Computed values

According to DFT-r2SCAN, Pd5Au2Te (I4/mmm) has a volume of 16.4 Å³ per atom.
At the DFT-r2SCAN level, monoclinic MgPb$_{7}$S$_{8}$ (No. 12) shows a volume of 25.6 Å³ per atom.
According to DFT-PBEsol, Mg4Hf4Sb3As (Amm2) has a volume of 21.8 Å³ per atom.
According to DFT-r2SCAN, cubic Cr$_{12}$Sn$_{3}$Si (No. 202) has a volume of 12.9 Å³ per atom.
At the DFT-HSE06 level, monoclinic Pb$_{2}$Zr$_{3}$O$_{8}$ (No. 12) shows a volume of 16.4 Å³ per atom.
According to DFT-HSE06, orthorhombic Cs$_{2}$Pb$_{2}$I$_{3}$Br$_{3}$ (No. 26) has a volume of 44.0 Å³ per atom.
At the PET-OMAD-S (machine-learned potential) level, triclinic Mo$_{2}$RuTe$_{4}$ (No. 2) shows a volume of 24.4 Å³ per atom.
According to Stillinger-Weber (force field), orthorhombic HgZn$_{2}$S$_{3}$ (No. 36) has a volume of 21.5 Å³ per atom.
According to DFT-PBEsol, Ni7Li5 (Pmm2) has a volume of 11.2 Å³ per atom.
According to DFT-HSE06, tetragonal YUBi$_{2}$ (No. 123) has a volume of 32.0 Å³ per atom.
According to PET-MAD-S 1.6 (machine-learned potential), orthorhombic SnGeSi (No. 74) has a volume of 25.7 Å³ per atom.
According to MEAM (force field), hexagonal MnCo$_{3}$Ni$_{3}$ (No. 176) has a volume of 11.2 Å³ per atom.
According to DFT-r2SCAN, SrCa3Pd4P4 (Pmm2) has a volume of 20.4 Å³ per atom.
According to MACE-MPA-0 (machine-learned potential), monoclinic NaO$_{2}$Cl (No. 15) has a volume of 15.9 Å³ per atom.
According to PET-OMat-S (machine-learned potential), cubic MgHfNiZn (No. 216) has a volume of 16.0 Å³ per atom.
At the DFT-r2SCAN level, tetragonal PdPtIn$_{2}$ (No. 123) shows a volume of 17.6 Å³ per atom.
As measured, Cu2CdSnSe4 (I-42m) has a volume of 24.26 Å³/atom (diffraction). At the DFT-PBEsol level, orthorhombic Cu$_{2}$CdSnSe$_{4}$ (copper cadmium tin selenide) (No. 42) shows a volume of 24.1 Å³ per atom.
According to DFT-PBEsol, monoclinic LiCd$_{2}$GaSe$_{3}$S (No. 8) has a volume of 24.8 Å³ per atom.
At the DFT-HSE06 level, Ti3Si2Ge4 (C2) shows a volume of 15.0 Å³ per atom.
According to DFT-PBEsol, monoclinic Ti$_{4}$V$_{2}$PdAu (No. 6) has a volume of 15.0 Å³ per atom.
According to DFT-HSE06, LuVO$_{3}$ perovskite has a volume of 10.9 Å³ per atom.
At the DFT-PBEsol level, Sc4NiCu3 (P4/mmm) shows a volume of 16.2 Å³ per atom.
According to PET-MAD-S 1.6 (machine-learned potential), hexagonal In$_{2}$PAs (No. 187) has a volume of 22.2 Å³ per atom.
According to HISS, Ag4Sn (I4/m) has a volume of 18.7 Å³ per atom.
At the r2SCAN+rVV10 level, tetragonal CaCo$_{2}$B$_{2}$N (No. 139) shows a volume of 10.2 Å³ per atom.
According to DFT-r2SCAN, CdGePAs (Cc) has a volume of 23.8 Å³ per atom.
According to MACE-MPA-0 (machine-learned potential), cubic Hf$_{3}$ZrTi$_{4}$Mn$_{4}$Ru$_{4}$ (No. 215) has a volume of 15.4 Å³ per atom.
At the DFT-PBEsol level, Gd2RbCsSe4 (P2/m) shows a volume of 31.1 Å³ per atom.
According to DFT-PBEsol, monoclinic BaSr$_{3}$Hf$_{2}$Se$_{8}$ (No. 6) has a volume of 30.0 Å³ per atom.
At the CHGNet 0.3.0 (machine-learned potential) level, Ti3WO8 (P2) shows a volume of 11.0 Å³ per atom.
According to PET-OMat-S (machine-learned potential), tetragonal Zn$_{2}$SeTe (No. 122) has a volume of 26.5 Å³ per atom.
According to SevenNet-l3i5 (machine-learned potential), monoclinic Au$_{4}$Ag (No. 12) (remark: doubtful) has a volume of 18.1 Å³ per atom.